First-principles data

cubic Mg2Cu (Fm-3m) by LDA => calculated bandgap energy 0.00 eV; vs lab value: Mg2Cu (Fddd): band gap 0 eV (metallic, no gap)
triclinic RbAuS2O8 (P-1) by r2SCAN => calculated bandgap energy 2.14 eV
MgZr3N4 (Pm-3m) by PBEsol => calculated bandgap energy 0.00 eV
tetragonal NaLiSn4Cl10 (I422), at 2 GPa by HSE06@PBE => calculated bandgap energy 3.57 eV
rhombohedral SnGeSeTe (R3m), +3% uniaxial strain along [0001] by rSCAN => calculated bandgap energy 0.17 eV
ScAuSn (Pnma) by HSEsol => calculated bandgap energy 0.00 eV
monoclinic TlFeSe2 (C2/m) by HSE06 (remark: not the ground state; doubtful: it relaxed to a cell whose proportions differ from the given one's by over 8%) => calculated bandgap energy 0.00 eV; vs lab value: band gap 0.68 eV (electrical conductivity vs temperature)
alpha′-CoFe, +3% biaxial strain in the (110) plane by HSEsol => calculated bandgap energy 0.00 eV; vs lab value: unstrained CoFe (phase not stated): band gap 0 eV (metallic, no gap)
orthorhombic Ta3AgAu2Zn6 (Cmmm) by rMS-RPBEl => calculated bandgap energy 0.00 eV
hexagonal V2CO (P6_3/mmc), +2.4% shear strain between [0001] and [1-100] by r2SCAN => calculated bandgap energy 0.00 eV
tetragonal PbSnZnSe3 (I4mm), at 2 GPa by HSE06 => calculated bandgap energy 0.00 eV
tetragonal WSbBi (I4/mmm), +0.8% uniaxial strain along [001] by r2SCAN+rVV10 => calculated bandgap energy 0.00 eV
orthorhombic Y4Sb3Bi (Cmmm) by r2SCAN+rVV10 => calculated bandgap energy 0.00 eV
PbMgSn3Se2Te3 (Amm2) by r2SCAN50 => calculated bandgap energy 2.36 eV
tetragonal Ga5Al2Sb7 (I-4m2), +2.4% uniaxial strain along [001] by HSE06 => calculated bandgap energy 0.99 eV
monoclinic Sr2Zr3O8 (C2/m) by PBEsol => calculated bandgap energy 3.86 eV
triclinic HfTiZr2O2 (P1), at 4.5 GPa by HSE03 => calculated bandgap energy 0.00 eV
SiSe2 (P63/mmc) by PBEsol+D3(BJ) => calculated bandgap energy 0.00 eV; vs lab value: SiSe2 (phase not stated): band gap 2.4 eV
rhombohedral Ca4MgTe5 (R-3m), at 6 GPa by HSE06 => calculated bandgap energy 1.95 eV
tetragonal NbW5Mo2 (P4/mmm) by HISS => calculated bandgap energy 0.00 eV
monoclinic Ga2Al6N6AsP (Cm), +3% uniaxial strain along [100] by LDA => calculated bandgap energy 0.00 eV
TaP (I41md), +1.5% biaxial strain in the (100) plane by HISS => calculated bandgap energy 0.00 eV; vs lab value: unstrained TaP (I41md): band gap 0 eV (metallic, no gap)
Mn2Se3 (P21/m) by HSE06 => calculated bandgap energy 0.00 eV
Ac2SiCl2 (P-3m1) by SCAN0 => calculated bandgap energy 1.80 eV